Calculated properties

Task: estimate the rev-vdW-DF2 result for Ag3Pt5 (No. 38).
Answer: N(E) within ~0.2 eV of E_F 0.807 states/eV per atom

Q: What does vdW-DF-cx give for Ti2YLaO6 (No. 123)?
A: The N(E) within ~0.2 eV of E_F is 0.406 states/eV per atom.

Task: estimate the r2SCAN meta-GGA result for IrLaBa2O6 (No. 12) (-0.5% biaxial strain in the (001) plane).
Answer: N(E) within ~0.2 eV of E_F 0.352 states/eV per atom, spin polarisation near the Fermi level -100 %, largest on-site spin moment 1.199 Bohr magnetons, strain energy 0.426 meV/atom and average of the two in-plane principal stresses (tension taken as positive) -0.729 GPa

Task: estimate the optB88-vdW result for Pb2SiGe2 (No. 160) (on the lattice of Sn2SiGe2).
Answer: N(E) within ~0.2 eV of E_F 0.190 states/eV per atom

Q: What does DFT-LDA give for Al4BN4As (R3m) (at 1 GPa)?
A: The N(E) within ~0.2 eV of E_F is 0.108 states/eV per atom.

Task: estimate the r2SCAN meta-GGA result for Nb9Hf (No. 123).
Answer: N(E) within ~0.2 eV of E_F 1.488 states/eV per atom

Q: What does DFT (PBEsol) give for FeRh (iron rhodium) (No. 51) (remark: not the ground state)?
A: The N(E) within ~0.2 eV of E_F is 1.567 states/eV per atom, the spin polarisation near the Fermi level is 29.88 % and the largest on-site spin moment is 1.992 Bohr magnetons.
In experiments on FeRh (CsCl structure, Pm-3m), the ordered moment is 3 μB (for Fe, neutron scattering).

Q: What does r2SCAN meta-GGA give for ZnSn2N (No. 194) (on the lattice of Ti2ZnN)?
A: The N(E) within ~0.2 eV of E_F is 0.302 states/eV per atom.